Q: What does LDA give for the rhombohedral In₂Ga₂AlAs₅(112̄0) surface (R3m) (6.3 Å thick film)?
A: The ionization potential is 5.2 eV.

Q: What does PBEsol+D3 give for cubic Ba₄Se₃S (Pm3̄m)?
A: The hole mass (harmonic mean over directions) is 0.436 m_e, the shear modulus (Hill average) is 23.79 GPa, the Young's modulus (Hill average) is 60.15 GPa, the energy of mixing from BaS and BaSe in the Fm-3m structure is 8.964 meV/atom, the Poisson's ratio (Hill average) is 0.264 and the longitudinal speed of sound in a polycrystal is 3.846 km/s.

Q: What does BLYP give for the trigonal SnP(112̄0) surface (P3̄m1) (8.3 Å thick film) (remark: doubtful: the gap is so narrow that the bands may be crossed or inverted)?
A: The computed smallest direct gap is 0.124 eV.

Task: estimate the PBE result for the (001) surface of FePdSi2 (P21) (4.7 Å film) (remark: doubtful).
Answer: mean distance to the nearest neighbour 2.354 Å, distance between the film's outermost nuclei 3.083 Å and shortest distance between two atoms 2.311 Å

Task: estimate the PBE result for the (010) surface of B2NAs (Cm) (5.6 Å film).
Answer: mean distance to the nearest neighbour 1.606 Å, distance between the film's outermost nuclei 4.932 Å and shortest distance between two atoms 1.434 Å

Q: What does PBEsol give for the rhombohedral NiAl₃(112̄0) surface (R3̄m) (7.2 Å thick film)?
A: The surface energy is 1.6 J/m².

Task: estimate the r2SCAN result for the tetragonal BaPtSi₃(100) surface (I4mm) (6.6 Å thick film).
Answer: work function 3.6 eV

Q: What does PBEsol give for the marcasite-type OsP₂(010) surface (Pnnm) (5.9 Å thick film) (remark: doubtful: the gap is so narrow that the bands may be crossed or inverted)?
A: The computed band gap is 0.1 eV.
As measured, bulk OsP2 (Pnnm) has a band gap of 1.13 eV (powder, 298 K, diffuse reflectance).

Q: What does SevenNet-l3i5 (machine-learned potential) give for the (110) surface of L10 NiFe (P4/mmm) (3.5 Å film)?
A: The surface energy is 1.6 J/m².

Task: estimate the PBE+D3 result for a neutral germanium vacancy defect (Vac_Ge) in monoclinic GeSiO₄ (P2/c) (relative to the pure elements, supercell of 24 atoms) (remark: doubtful: it includes the strain energy of another functional's geometry).
Answer: defect formation energy 9.5 eV

Task: estimate the PW91 result for a neutral oxygen self-interstitial (Oᵢ) in wurtzite BeO (biaxially strained by +2.4% in the (0001) plane, supercell of 36 atoms, beryllium-rich) (remark: doubtful: it includes the strain energy of another functional's geometry).
Answer: defect formation energy 8.9 eV

Task: estimate the PBEsol result for the (100) surface of FeCoB2 (Pmn21) (9.0 Å film).
Answer: surface energy 3.4 J/m²

Q: What does PBE give for a selenium-for-bromine substitution (Se_Br) (8-fold site) in tetragonal LuScO₂Br₂ (P4mm) (1-in-8 replacement) (remark: doubtful)?
A: The net spin moment of the cell is 1 μB and the largest spin moment on one atom is 0.851 μB.

Q: What does LDA give for a neutral Ta vacancy in TaNbN2 (Imm2) (32-atom cell)?
A: The density of states within about 0.4 eV of the Fermi level is 0.222 states/eV per atom.

Q: What does PBE give for sulvanite-type Cu₃TaS₄ (P4̄3m)?
A: The computed band gap is 1.9 eV.
As measured, Cu3TaS4 (P-43m) has an optical gap of 2.7 eV (at an unstated temperature, by optical absorption).

Q: What does PBEsol give for the (001) surface of YCrO3 (Pnma) (5.2 Å film) (remark: not the ground state)?
A: The largest spin moment on one atom is 2.218 μB.

Task: estimate the PBEsol result for orthorhombic Sn₃Si (Imm2).
Answer: volume 31 Å³ per atom

Q: What does PBE give for HfZrSiGeO8 (I-4)?
A: The lattice constant a is 4.837 Å and the lattice constant c is 10.63 Å.

Task: estimate the PBEsol result for monoclinic GdY₅ (Pm).
Answer: volume 31 Å³ per atom

Task: estimate the PBE result for the wurtzite CdS(112̄0) surface (P6₃mc) (4.2 Å thick film).
Answer: ionization potential 6.2 eV
As measured, CdS (P63mc) has an ionisation energy of 7.21 eV.

Task: estimate the PBEsol result for the (110) surface of LiMgPdHg (F-43m) (4.6 Å film).
Answer: density of states within about 0.2 eV of the Fermi level 0.319 states/eV per atom

Q: What does PBE give for monoclinic Sn₃CSi₈ (Cm)?
A: The mean electron mass is 0.28 electron masses.

Q: What does optB88-vdW give for a selenium-for-tellurium substitution (Se_Te) (site 2 of 3) in trigonal Pt₄Te₇S (P3) (1-in-21 replacement)?
A: The density of states within about 0.4 eV of the Fermi level is 0.372 states/eV per atom.

Q: What does r2SCAN+D3(BJ) give for the rhombohedral Cu₂Al₃(101̄1) surface (R3̄m) (7.3 Å thick film)?
A: The work function is 4.3 eV.

Q: What does PBE+D3(BJ) give for a 2D form of monoclinic TaNbWSe₄S₂ (Cm) (2 layers thick) (remark: doubtful)?
A: The electron affinity is 5.4 eV.

Task: estimate the r2SCAN+rVV10 result for a (110) slab of LiIrGa₂ (thickness: approx. 8 Å).
Answer: work function 4.2 eV

Q: What does PET-OMat-S (machine-learned potential) give for monoclinic Ge₂Sb₂Te₅ (Cm)?
A: The volume is 32 Å³ per atom.

Task: estimate the MACE-MPA-0 (machine-learned potential) result for a neutral silicon-on-zinc antisite (Si_Zn) in trigonal Co₃ZnSi₅ (P3m1) (relative to the pure elements, supercell of 36 atoms).
Answer: defect formation energy -1.1 eV

Task: estimate the PBE result for the trigonal Ru₂Ni₂SiGe(112̄0) surface (P3m1) (8.2 Å thick film).
Answer: mean distance to the nearest neighbour 2.435 Å, distance between the film's outermost nuclei 6.625 Å and shortest distance between two atoms 2.344 Å

Q: What does mBJ give for monoclinic CdSnAsP (Cc)?
A: The computed band gap is 0.7 eV.

Q: What does PBE give for a neutral oxygen vacancy defect (Vac_O) (site 2 of 8) in monoclinic Hf₂ZrTiO₈ (Pm) (24-atom supercell) (remark: doubtful)?
A: The computed widest gap near the Fermi level is 2.566 eV and the computed gap between filled and empty levels is 0.662 eV.

Task: estimate the PBEsol result for the C49 TiSi₂(001) surface (8.9 Å thick film).
Answer: surface energy 1.8 J/m²